Computed values

We ran SevenNet-0 (machine-learned potential) on Sr₂Ti₂As₂OF₂ [I4/mmm] and found that its atomic volume is 18 Å³/atom. When CaSn [Cmcm] is calculated with GGA-PBE (remark: doubtful), the average electron speed at the Fermi level is 3.866 10⁵ m/s. When a sheet of WTe2 (-1.5% uniaxial strain along a shortest lattice vector) is calculated with HSE06@PBE (remark: doubtful: the step to a band edge, which was taken from another method's bands, may not hold here), the EA is 3.1 eV. We ran HSE06@PBE on AgInI₂ [I4/mcm] (-1% (110) biaxial strain) and found that its theoretical smallest direct gap is 1.195 eV. When KLaZrTiO6 [P2/m] (at 3 GPa) is calculated with r²SCAN, the atomic volume is 13 Å³/atom. We ran PW91 on MnCo₃PbGa₃ [R3] (+2% (0001) biaxial strain) and found that its magnetization M is 0.6 μB per atom. We ran SevenNet-0 (machine-learned potential) on rhombohedral BaTiO3 [R3m] and found that its atomic volume is 14 Å³/atom. In the lab, it shows a volume of 12.84 Å³/atom (diffraction). When Zr₃Si₃N₈ [Pm] is calculated with GGA-PBEsol (remark: doubtful), the direction-averaged hole mass mh (harmonic mean) is 1.471 m₀. We ran AM05 on CaCd₂S₃ [Cmmm] and found that its E_f is -0.8 eV/atom. We ran PBEsol+U on CdTiO₃ [R3c] and found that its theoretical bandgap energy is 2.5 eV. In experiments on CdTiO3 (Pnma), the band gap is 2.8 eV (powder, diffuse reflectance). When Pb5Ge3O8 [Cm] is calculated with rev-vdW-DF2 (remark: doubtful), the direction-averaged hole mass mh (harmonic mean) is 4.236 m₀. We ran CHGNet 0.3.0 (machine-learned potential) on CrFe₃O₆ [R3] and found that its atomic volume is 11 Å³/atom. When InAlPSb [P3m1] (lattice parameters set to GaAlPSb values) is calculated with GGA-PBEsol, the average nearest-neighbor distance ⟨dNN⟩ is 2.413 Å and the average distance from the In site to its 4 nearest neighbors is 2.547 Å. When In₂Ga₂Al₃P₇ [I4̄m2] is calculated with PET-OMAD-S (machine-learned potential), the atomic volume is 22 Å³/atom. When Zn₂SSe [P3m1] (pressurized to 1 GPa) is calculated with GGA-PBE, the wavenumber of the lowest-lying optical phonon at the Brillouin zone centre (negative if imaginary) is 45.38 cm⁻¹. We ran optB88-vdW on In3GaSe3S [P3m1] (remark: doubtful: it includes the strain energy of another functional's geometry) and found that its E_f is -0.6 eV/atom.